Computed values

GW (G0W0@HSE06) predicts that monoclinic Zn6Te5Se (Cm, No. 8) has a computed band gap of 2.25 eV.
HSE06 gives tetragonal AgAuCaGe2 (I-4m2, No. 119) (constrained to the CaAuCuGe2 lattice) a computed band gap of 0.00 eV.
r²SCAN0 predicts that orthorhombic Ca3SiO (Imma, No. 74) has a computed band gap of 1.32 eV. Experiment gives Ca3SiO (Imma) a band gap of 0.87 eV (powder, diffuse reflectance).
M08-HX gives triclinic TiCu2BaS3Se (P1, No. 1) a computed band gap of 4.58 eV.
evGW@r²SCAN gives trigonal TlCdRbCl6 (P312, No. 149) a computed band gap of 5.74 eV.
rev-vdW-DF2 gives monoclinic ordered In2S2.5Te0.5 (C2/m, No. 12) a computed band gap of 0.00 eV.
PBEsol gives xenotime-type lutetium phosphate (under an applied pressure of 8 GPa) a computed band gap of 6.34 eV. As measured, LuPO4 (I41/amd) at ambient pressure has a band gap of 8.27 eV (approximate).
HSE06 gives trigonal LaLiS2 (P-3m1, No. 164) (constrained to the LiYS2 lattice) a computed band gap of 2.47 eV.
optB86b-vdW gives rhombohedral InRu2Cr (R-3m, No. 166) (remark: not the ground state) a computed band gap of 0.00 eV.
HSE06 gives cubic AlOsMoLi (F-43m, No. 216) (under biaxial strain of +1.2% in the (001) plane) a computed band gap of 0.00 eV.
GW (G0W0@r²SCAN) gives wurtzite ZnTe (P63mc) (+2.25% shear strain between [0001] and [1-100]) a computed band gap of 2.50 eV. Experimentally, ZnTe (P63mc) has a band gap of 2.3 eV (nanostructure, micro-photoluminescence of single nanowires at room temperature).
LDA gives orthorhombic TaLa3O7 (C2221, No. 20) a computed band gap of 3.54 eV. Experimentally, TaLa3O7 (orthorhombic weberite, Cmcm) has a band gap of 4.6 eV.
LDA (VWN) predicts that Al3BN2P2 (P-4m2) has a computed band gap of 0.28 eV.
HSE06 predicts that tetragonal Ni2CuY3 (P4/mmm, No. 123) has a computed band gap of 0.00 eV.
EV93 gives zinc-blende CdS (F-43m) (-2% uniaxial strain along [110]) a computed band gap of 1.76 eV. Experimentally, unstrained CdS (zincblende, F-43m) has a band gap of 2.4 eV (300 K, direct).
HSE06 gives SrTiSb (I4/mmm) (+0.5% biaxial strain in the (110) plane) a computed band gap of 0.00 eV.